{"compound": "Si–O–Si(NH) dimer terminated by H3C– on the left and –F on the right", "method": "PBE", "strain and crowding energy [eV per dimer]": 0.82, "ionisation energy [eV]": 4.81}
{"compound": "Li3SrAlS4", "space_group": "P21/m", "method": "PBEsol ΔSCF, scaled to measurement", "estimated energy of Ce³⁺'s lowest 4f-5d absorption [eV]": 2.98}